Computed values

With PW91, we obtain for bcc Na (at 4 GPa) a DOS within ~0.2 eV of E_F of 0.390 states/eV per atom, an average band velocity magnitude at E_F of 11.38 10⁵ m/s, a polarization-averaged intraband plasma energy of 6.897 eV and a ρ_0λ averaged over transport directions of 11.45 10⁻¹⁶ Ω m². Measurements on Na (Im-3m) at ambient pressure find a plasma energy of 5.7 eV (by fitting optical data).
Calculations on hexagonal ScC2 [P6/mmm] (fixed ScB2 cell) with SCAN yield a DOS within ~0.2 eV of E_F of 0.458 states/eV per atom and an average band velocity magnitude at E_F of 6.331 10⁵ m/s.
With PBEsol, we obtain for Pd ((001)-plane biaxial strain: +2.25%, cell clamped out of plane) a DOS within ~0.2 eV of E_F of 2.228 states/eV per atom, an average band velocity magnitude at E_F of 2.849 10⁵ m/s, a polarization-averaged intraband plasma energy of 7.155 eV, a Drude ħω_p (ab-plane component) of 7.147 eV, a c-axis Drude plasma frequency of 7.172 eV and a ρ_0λ averaged over transport directions of 4.158 10⁻¹⁶ Ω m². Measurements on unstrained Pd (Fm-3m) find a plasma energy of 5.46 eV (Drude fit by eye to infrared optical constants), a plasma energy of 6.5 eV (crystalline, Drude fit) and a plasma energy of 6.5 eV (crystalline, Drude range up to 0.16 eV, damping 0.16 eV, optical).
With PW91, we obtain for LaIrSi3 [I4mm] (-1% biaxial strain in the (001) plane) a DOS within ~0.2 eV of E_F of 0.319 states/eV per atom, a strain energy of 2.448 meV per atom and a direction-averaged in-plane stress σ_ip (positive for tension) of -2.214 GPa.
Calculations on tetragonal CdTi [P4/nmm] ((001) in-plane biaxial strain of +3%) with PBEsol yield a DOS within ~0.2 eV of E_F of 0.766 states/eV per atom, an average band velocity magnitude at E_F of 3.077 10⁵ m/s, a polarization-averaged intraband plasma energy of 3.965 eV, a Drude ħω_p (ab-plane component) of 3.976 eV, a c-axis Drude plasma frequency of 3.943 eV and a ρ_0λ averaged over transport directions of 13.96 10⁻¹⁶ Ω m².
Calculations on L12 SnPt3 with r2SCAN yield a DOS within ~0.2 eV of E_F of 0.286 states/eV per atom and an average band velocity magnitude at E_F of 3.237 10⁵ m/s.
With PBEsol, we obtain for hexagonal NbP [P-6m2] a DOS within ~0.2 eV of E_F of 0.288 states/eV per atom, an average band velocity magnitude at E_F of 3.077 10⁵ m/s, a VRH shear modulus G of 120.5 GPa, an isotropic Young's modulus in the Voigt–Reuss–Hill (VRH) scheme of 301.0 GPa, an elastic stiffness coefficient c11 of 280.0 GPa and an elastic stiffness coefficient c12 of 120.3 GPa.
With PBEsol, we obtain for B1 LaTe a DOS within ~0.2 eV of E_F of 0.694 states/eV per atom, an average band velocity magnitude at E_F of 6.363 10⁵ m/s, a polarization-averaged intraband plasma energy of 4.968 eV and a ρ_0λ averaged over transport directions of 13.68 10⁻¹⁶ Ω m².
Calculations on epsilon-TaN [P-62m] with PBEsol (remark: doubtful) yield a DOS within ~0.2 eV of E_F of 0.096 states/eV per atom.
Calculations on rock-salt TiC [Fm-3m] ((001) in-plane biaxial strain of -0.8%) with PBE yield a DOS within ~0.2 eV of E_F of 0.146 states/eV per atom.
Calculations on L12 YPt3 [Pm-3m] (+2% biaxial strain in the (001) plane, other dimensions held) with PBEsol yield a DOS within ~0.2 eV of E_F of 0.724 states/eV per atom, an average band velocity magnitude at E_F of 3.907 10⁵ m/s, a polarization-averaged intraband plasma energy of 4.822 eV, a Drude ħω_p (ab-plane component) of 4.791 eV, a c-axis Drude plasma frequency of 4.885 eV and a ρ_0λ averaged over transport directions of 10.77 10⁻¹⁶ Ω m².
With r2SCAN, we obtain for AlCu [Pmmn] a DOS within ~0.2 eV of E_F of 0.222 states/eV per atom, an average band velocity magnitude at E_F of 8.660 10⁵ m/s, a polarization-averaged intraband plasma energy of 6.613 eV and a ρ_0λ averaged over transport directions of 12.24 10⁻¹⁶ Ω m².
Calculations on hexagonal HfC2 [P6/mmm] with MS2 yield a DOS within ~0.2 eV of E_F of 0.265 states/eV per atom and an average band velocity magnitude at E_F of 9.007 10⁵ m/s.
Calculations on hexagonal ordered Ta0.5Nb0.5C [P-6m2] with LDA (VWN) yield a DOS within ~0.2 eV of E_F of 0.809 states/eV per atom and an average band velocity magnitude at E_F of 3.592 10⁵ m/s.
Calculations on beta-Sn [I41/amd] with PBEsol+SOC yield a DOS within ~0.2 eV of E_F of 0.480 states/eV per atom and an average band velocity magnitude at E_F of 12.35 10⁵ m/s.
Calculations on NbTaMo2 [Fm-3m] with PBE yield a DOS within ~0.2 eV of E_F of 0.623 states/eV per atom.